tetragonal CrNb4N5 in I4/mmm, (001) surface, film 11.0 angstroms in thickness / HSE03 (remark: not the ground state) / computed electronic band gap: 0.00 eV
tetragonal Al3As2Sb in I-4m2, neutral point defect v_{As}, 54-atom cell, μi = μi(pure element) / r²SCAN (remark: doubtful) / E_form: 4.40 eV
triclinic BiSb3Te6 in P1, point defect As_{Te} (site 3 of 6), 1 of 18 replaced / r2SCAN+D3(BJ) / substitutional energy: 0.89 eV
collapsed tetragonal CaFe2As2 in I4/mmm, (100) surface, 5.9 Å film / LDA (remark: doubtful) / work function: 4.10 eV; vs lab value: CaFe2As2 (122-type iron arsenide, I4/mmm): work function = 2.7 eV ((001) face, photoemission spectroscopy)